Computed values

According to sX-LDA, the (100) NaRbS surface (space group P4/nmm) (4.7-Å-thick slab) has a calculated band gap of 1.96 eV.

According to r2SCAN, Pb on the Ti site (Pb$_\text{Ti}$) (next to 4 Nb and 8 Si) in VNbTi$_2$Si$_4$ (space group Pmmm) (Pb doping level: 12.5%) has a density of states within about 0.4 eV of the Fermi level of 0.506 states/eV per atom.

According to HISS+SOC, the (100) PtRb$_2$Te$_2$ surface (space group Immm) (4.0-Å-thick slab) has a calculated smallest direct gap of 0.966 eV.

At the HSE06 level, hexagonal perovskite rubidium cobalt trichloride shows a largest spin moment on one atom of 2.710 μB. As measured, it has an ordered moment of 3.19 μB (for Co, 1.5 K, neutron powder diffraction).

According to HSE06, Zn$_2$Cu$_4$Si$_2$TeSe$_7$ (space group P1) has a calculated band gap of 1.41 eV.

According to LDA, neutral Mn on the Sn site (Mn$_\text{Sn}$) in Sn$_2$MnZr$_6$ (space group P$\bar{6}$2m) (supercell of 27 atoms) has a density of states within about 0.4 eV of the Fermi level of 1.171 states/eV per atom, a spin polarisation near the Fermi level of 1.02 %, a net spin moment of the cell of 3.112 μB and a largest spin moment on one atom of 3.060 μB.

According to PBEsol, BiIn$_2$S (space group Fddd) has a density of states within about 0.4 eV of the Fermi level of 0.313 states/eV per atom.

At the HSE06+D3 level, a sheet of ZrSSe (space group P2/m) (3 layers) shows a calculated band gap of 1.22 eV. When ZrSSe (P-3m1) is measured, the band gap is 1.46 eV (single crystal, n-type, approximate).

At the r2SCAN level, a neutral As vacancy defect (Vac$_\text{As}$) (site 4 of 4) in Ga$_8$PAs$_4$Sb$_3$ (space group Cm) (32 atoms per supercell, pure elements as reference) shows a defect formation energy of 3.22 eV.

According to PBEsol, the (110) chalcopyrite GaInSb$_2$ surface (6.7-Å-thick slab) has an electron affinity of 4.53 eV.

According to PBEsol, a (110)-oriented slab of Au$_4$Si (~8 Å thick, outermost Au replaced by Cd) has a work function of 3.82 eV.

At the LDA level, NbNaK$_2$Se$_4$ (space group I$\bar{4}$2m) shows a mean electron mass of 0.78 m_e.

At the r2SCAN+D3(BJ) level, scandium thiophosphate (space group P$\bar{1}$) shows a calculated smallest direct gap of 2.180 eV.

According to r2SCAN, a sheet of In2PbF4 (space group I4/mmm) (3 layers) has an ionization energy of 4.70 eV.

According to PET-OMat-S (machine-learned potential), In$_5$ZnLa$_6$ (space group Cmmm) has a bulk modulus of 45 GPa.

At the vdW-DF-cx level, Pd substituting for Co in HfCoSi (space group Pnma) (1 in 8) shows a density of states within about 0.4 eV of the Fermi level of 0.682 states/eV per atom.

At the PBEsol level, CrMgF$_6$ (space group R$\bar{3}$) shows a density of states within about 0.4 eV of the Fermi level of 0.503 states/eV per atom, a spin polarisation near the Fermi level of 100 % and a largest spin moment on one atom of 1.698 μB.

At the r2SCAN level, a neutral Pt vacancy in PtPd3Ga4 (space group R3) (32-atom cell) shows a density of states within about 0.4 eV of the Fermi level of 0.278 states/eV per atom.

At the r2SCAN level, Lu substituting for Ba (9-fold site) in Ba5V5O14 (space group P-3m1) (1 in 5) (remark: doubtful) shows a density of states within about 0.4 eV of the Fermi level of 0.295 states/eV per atom, a spin polarisation near the Fermi level of 26.25 %, a net spin moment of the cell of 4.607 μB and a largest spin moment on one atom of 1.989 μB.

At the LDA level, a neutral Sn vacancy defect (Vac$_\text{Sn}$) in Sn$_2$Zn$_3$CuPt (space group P6$_3$/mmc) (42 atoms per supercell, pure elements as reference) (remark: doubtful: it includes the strain energy of another functional's geometry) shows a defect formation energy of 2.20 eV.

According to optB88-vdW, Pb on the Al site (Pb$_\text{Al}$) (next to 6 Al, 2 Pt and 6 Rh) in Al$_6$PtRh$_5$ (space group C2/m) (1/18 substitution) has a density of states within about 0.4 eV of the Fermi level of 0.302 states/eV per atom.

According to r2SCAN, a two-dimensional (2D) nanosheet of WTaO$_4$ (space group Cm) (layer count 1) has a density of states within about 0.2 eV of the Fermi level of 0.324 states/eV per atom.

According to rVV10, In on the Sn site (In$_\text{Sn}$) (site 2 of 4) in Sn$_4$TaS$_6$Se$_4$ (space group P3m1) (1/12 substitution) has a density of states within about 0.4 eV of the Fermi level of 0.440 states/eV per atom.

According to PBEsol, neutral Hf on the Nb site (Hf$_\text{Nb}$) in Nb$_2$HfB$_4$ (space group Immm) (35 atoms per supercell, pure elements as reference) has a defect formation energy of -0.03 eV.

According to LDA, NiSrBaSbO$_6$ (space group F$\bar{4}$3m) has an energy of formation of -2.21 eV/atom.

According to r2SCAN+SOC, Sc2CuSe4 (space group I41/amd) has a density of states within about 0.4 eV of the Fermi level of 0.500 states/eV per atom.

At the HISS+SOC level, the (101) Rh$_2$BaB$_2$ surface (space group I4/mmm) (11.0-Å-thick slab) (remark: doubtful: it includes the strain energy of another functional's geometry) shows a surface energy of 1.54 J/m2.

At the mBEEF level, the (100) CuAl2-type NiTa$_2$ surface (space group I4/mcm) (12.3-Å-thick slab) shows a density of states within about 0.2 eV of the Fermi level of 1.037 states/eV per atom.

According to r2SCAN+D3(BJ), a neutral He interstitial (He$_\text{i}$) in TiZr$_4$HfSc$_2$ (space group P4/mmm) (32 atoms per supercell, pure elements as reference) (remark: doubtful: it includes the strain energy of another functional's geometry) has a defect formation energy of 1.88 eV.

According to r2SCAN+rVV10, Ba on the W site (Ba$_\text{W}$) in 2H-tungsten disulphide (space group P6$_3$/mmc) (1/8 substitution) (remark: doubtful: the moment doesn't fit the electron count, so bands are partly filled on this k-mesh) has a calculated gap between filled and empty levels of 0.000 eV.

At the r2SCAN level, neutral interstitial Sr (Sr$_\text{i}$) in VMoSr$_4$O$_8$ (space group Cmmm) (supercell of 28 atoms) shows a largest shift of a host atom of 0.427 Å.

At the PBEsol level, Al$_4$NiPtCu$_2$ (space group P4/mmm) shows an energy of formation of -0.53 eV/atom.